DFT results

1. TaSbCl in P3m1, at 8 GPa: PBE+D3(BJ) lattice constant a 3.077 Å, length of lattice vector c 7.049 Å, theoretical density 9.717 g cm⁻³, mean nearest-neighbour distance 2.637 Å, minimum distance from Sb to its nearest neighbors 2.926 Å, distance from antimony to the furthest atom in its first coordination sphere 3.077 Å
2. CrNaO₂ in R3̄m, at 10 GPa: vdW-DF-cx (remark: doubtful) D(E) averaged from about 0.2 eV below to about 0.2 eV above EF 0.142 states/eV per atom, DOS spin polarization near EF 86.19 %
3. β-trilithium arsenate, +2.4% uniaxial strain along [001]: DFT (LDA) calculated minimum direct band gap 4.112 eV
4. ordered In₀.₇₅Ga₀.₂₅Te₀.₂₅Se₀.₇₅ in Pm, -1.5% biaxial strain in the (001) plane: PBEsol+D3 hole conductivity effective mass (directional harmonic mean) 0.185 m0
5. Pb3Sn2ZnS6 in P4mm, at 1 GPa: HSEsol calculated minimum direct band gap 0.488 eV
6. SnSi₅Ge₆ in Pmm2, -1.5% uniaxial strain along [100]: DFT-PBEsol V/N 22.1 Å³/atom
7. ZrSi₃O₈ in C222: SevenNet-l3i5+D3(BJ) (machine-learned potential) E_f -2.66 eV atom⁻¹
8. SnZnO2 in P4/nmm: rev-vdW-DF2 average electron effective mass 0.37 m0
9. ordered ZnS₀.₅Se₀.₅ in P4̄m2: HSE06@PBE calculated bandgap energy 2.75 eV
10. Zn2Sc3AlO8 in R-3m: DFT-PBEsol calculated minimum direct band gap 3.203 eV
11. ordered SrHf₀.₅Ti₀.₅O₃ in Amm2, -1.5% biaxial strain in the (100) plane: MACE-MPA-0 (machine-learned potential) strain-induced change in total energy 5.069 meV per atom, half-trace of the in-plane stress tensor (compression negative) -4.222 GPa
12. ordered W₀.₅Mo₀.₅ in Amm2: EAM (force field) V/N 15.8 Å³/atom
13. TaTiSi₄ in Amm2: DFT-PBEsol D(E) averaged from about 0.2 eV below to about 0.2 eV above EF 0.433 states/eV per atom
14. ordered Hf₀.₅Zr₀.₅S₂ in P2/m, -2% biaxial strain in the (100) plane: GW (G₀W₀@PBE) calculated bandgap energy 1.38 eV
15. In₂GaAs₂Sb in Imm2: DFT-PBEsol frequency of the lowest Γ-point optical mode (negative values denote imaginary frequencies) 50.39 cm-1
16. YZnIn in Imma, -3% uniaxial strain along [010]: DFT-PBEsol D(E) averaged from about 0.2 eV below to about 0.2 eV above EF 0.858 states/eV per atom
17. MnAu2 in I4/mmm: DFT (LDA) (remark: doubtful) average vF 7.638 10⁵ m/s
18. KBiHf₂O₆ in Pmm2: DFT-PBE E_f -2.70 eV atom⁻¹
19. t-hafnium dioxide, -0.5% uniaxial strain along [001]: GLLB-SC calculated bandgap energy 7.80 eV; vs measured: unstrained HfO2 (monoclinic, P21/c): band gap 5.7 eV
20. Mg3Ni3As4 in P-43m: DFT-PBEsol V/N 18.0 Å³/atom
21. HfPd₃ in R3̄m: PET-OMat-S (machine-learned potential) E_f -0.87 eV atom⁻¹; vs measured: HfPd3 (P63/mmc): formation enthalpy -354 kJ/mol
22. TiSeTe in P-6m2: rev-vdW-DF2 theoretical density 5.776 g cm⁻³, mean nearest-neighbour distance 2.685 Å, lattice constant a 3.581 Å, length of lattice vector c 13.17 Å, ⟨dNN⟩ (Ti site, 6-fold coordination) 2.685 Å; vs measured: TiSeTe (CdI2 type, P-3m1): density 5.79 g/cm³ (X-ray diffraction)
23. rubidium fluoroborate in Cmcm: SevenNet-0+D3(BJ) (machine-learned potential) frequency of the lowest Γ-point optical mode (negative values denote imaginary frequencies) 15.48 cm-1
24. ordered Cd₀.₄Zn₀.₆O in R3m, +3% biaxial strain in the (10-10) plane: DFT-PBE strain-induced change in total energy 11.60 meV per atom, half-trace of the in-plane stress tensor (compression negative) 4.446 GPa